crystal & symmetry & case & theory & remark & result & lab value \\
\hline
trigonal SnNi₃PtSi & P3m1 & - & SevenNet-l3i5 (machine-learned potential) & - & cell volume per atom 13.7 Å³/atom & - \\
hexagonal Pt₉Fe & P-6m2 & - & revPBE & - & near-Fermi-level density of states (DOS, window half-width ≈ 0.2 eV) 1.511 states/eV per atom; spin polarization near the Fermi level -2.09 %; maximum atom-resolved spin moment 3.023 μ_B & - \\
rhombohedral InTiLa₂O₆ & R-3 & - & SevenNet-l3i5 (machine-learned potential) & - & formation enthalpy -2.82 eV per atom & - \\
cubic LaAlO₃ & Pm-3m & - & PET-OMat-S (machine-learned potential) & - & cell volume per atom 11.1 Å³/atom & volume = 11.11 Å³/atom (diffraction) \\
hexagonal CrWP₂Cl₂ & P-6m2 & - & DFT-PBEsol & - & near-Fermi-level density of states (DOS, window half-width ≈ 0.2 eV) 0.822 states/eV per atom & - \\
fluorite-type HgF₂ & - & - & PBE+D3(BJ) & without LO-TO splitting & maximum zone-center phonon frequency (no LO-TO splitting) 227 1/cm & - \\
tetragonal PdNaCsI₂Br₄ & I-4m2 & pressure: 3 GPa & DFT-r2SCAN & - & cell length a 8.017 Å; c 8.579 Å; crystal density 5.033 g/cm3; mean nearest-neighbour (NN) spacing 2.784 Å; distance from sodium to the closest atom in its first coordination shell 3.576 Å; distance from Na to its farthest first-shell neighbor 3.576 Å & - \\
B2 AgMg & - & - & DFT-r2SCAN & - & cell volume per atom 18.0 Å³/atom & volume = 16.85 Å³/atom (diffraction) \\